DFT results

According to G0W0@r2SCAN, Sn₂Te₅ (space group C2/m) has a theoretical Eg^QP (G₀W₀) of 0.47 eV.
At the G0W0@r2SCAN level, MgZn4Te5 (space group I-4) shows a theoretical Eg^QP (G₀W₀) of 2.85 eV.
At the G0W0@r2SCAN level, Bi₂MgO₄ (space group C2/m) shows a theoretical Eg^QP (G₀W₀) of 3.52 eV.
At the G0W0@r2SCAN level, Er₂ZnS₄ (space group Pnma) (remark: 4f levels left out) shows a theoretical Eg^QP (G₀W₀) of 4.02 eV.
At the G0W0@r2SCAN level, Li₂SnTeO₆ (space group Pnn2) shows a theoretical Eg^QP (G₀W₀) of 5.04 eV. In experiments on Li2SnTeO6 (Pnn2), the band gap is 4.0 eV.
At the G0W0@r2SCAN level, Y₂HfS₅ (space group Pnma) shows a theoretical Eg^QP (G₀W₀) of 2.33 eV.
At the G0W0@r2SCAN level, Ba₃ZrO₅ (space group I4/mcm) shows a theoretical Eg^QP (G₀W₀) of 4.61 eV.
According to G0W0@r2SCAN, Ba3Nb4O13 (space group C2/c) has a theoretical Eg^QP (G₀W₀) of 6.67 eV.
According to G0W0@r2SCAN, Ba2SmInSe5 (space group Cmc21) (remark: 4f levels left out) has a theoretical Eg^QP (G₀W₀) of 2.43 eV.
According to G0W0@r2SCAN, AgPF6 (space group Fm-3m) has a theoretical Eg^QP (G₀W₀) of 8.18 eV.
At the G0W0@r2SCAN level, chalcopyrite cadmium silicon phosphide shows a theoretical Eg^QP (G₀W₀) of 2.10 eV. Experimentally, it has a band gap of 2.2 eV.
At the G0W0@r2SCAN level, BaLu₂Te₄ (space group Pnma) shows a theoretical Eg^QP (G₀W₀) of 1.80 eV.
According to G0W0@r2SCAN, BN (space group F-43m) has a theoretical Eg^QP (G₀W₀) of 6.61 eV. Experimentally, it has a band gap of 6.1 eV (zinc blende, indirect).
At the G0W0@r2SCAN level, Sr2Ta2O7 (space group Cmcm) shows a theoretical Eg^QP (G₀W₀) of 5.05 eV. As measured, it has a band gap of 4.5 eV.
According to G0W0@r2SCAN, iridium trifluoride (IrF₃) (space group R3̄c) has a theoretical Eg^QP (G₀W₀) of 3.51 eV.
At the G0W0@r2SCAN level, Tl2ZrBr6 (space group R-3) shows a theoretical Eg^QP (G₀W₀) of 4.51 eV.
At the G0W0@r2SCAN level, ZnSiF6 (space group R-3) shows a theoretical Eg^QP (G₀W₀) of 11.36 eV.
According to G0W0@r2SCAN, strontium thiogallate (SrGa₂S₄) (space group Cccm) has a theoretical Eg^QP (G₀W₀) of 4.56 eV. In experiments on SrGa2S4 (orthorhombic, Fddd), the band gap is 4.4 eV.
At the G0W0@r2SCAN level, RaSr₃Zr₄O₁₂ (space group I4mm) shows a theoretical Eg^QP (G₀W₀) of 5.37 eV.
At the G0W0@r2SCAN level, CdSiAsP (space group Cc) shows a theoretical Eg^QP (G₀W₀) of 1.92 eV.
At the G0W0@r2SCAN level, In₃AlO₆ (space group R3̄) shows a theoretical Eg^QP (G₀W₀) of 3.88 eV.
According to G0W0@r2SCAN, Cs₂SnAs₂Se₆ (space group P3̄) has a theoretical Eg^QP (G₀W₀) of 1.06 eV.
According to G0W0@r2SCAN, AgMg₂InTe₄ (space group I4̄2m) has a theoretical Eg^QP (G₀W₀) of 2.42 eV.
At the G0W0@r2SCAN level, langasite-type STGS shows a theoretical Eg^QP (G₀W₀) of 6.72 eV.